DFT-PBEsol predicts that Ga2Al3N5 in I4/mmm (applied [110]–[001] shear of +2.4%) has a computed smallest direct gap of 2.655 eV. In experiments on Ga2Al3N5 (alloy, P63mc), the band gap is 5.0 eV (film, 10 K, band-edge photoluminescence peak).

GLLB-SC gives MgZnO2 in R3m (at 2 GPa) a computed smallest direct gap of 3.909 eV. Experimentally, MgZnO2 (alloy, P63mc) has a band gap of 4.5 eV (film).

hybrid DFT (HSE06) gives Zn2SnO4 in I-42d a computed smallest direct gap of 2.705 eV.

DFT (r2SCAN) gives KB2SbO6 in R-3 a computed smallest direct gap of 4.896 eV.

GLLB-SC gives SnGeSi6 in Pmm2 (+4.5% shear strain between [010] and [001]) a computed smallest direct gap of 0.556 eV.

hybrid DFT (HSE06) gives Ba2CdTeO6 in R-3 (+1.2% biaxial strain in the (0001) plane) a computed smallest direct gap of 2.845 eV. Measurements on unstrained Ba2CdTeO6 (I4/m) find a band gap of 3.3 eV (powder, diffuse reflectance).

SCAN+rVV10 gives Sc3InN4 in Pmmm ((010) plane strained biaxially by +2.4%) a computed smallest direct gap of 1.017 eV.

hybrid DFT (HSE06) predicts that Li2Sr2BrCl5 in P1 (lattice fixed to that of Li2Ca2BrCl5) has a computed smallest direct gap of 6.428 eV.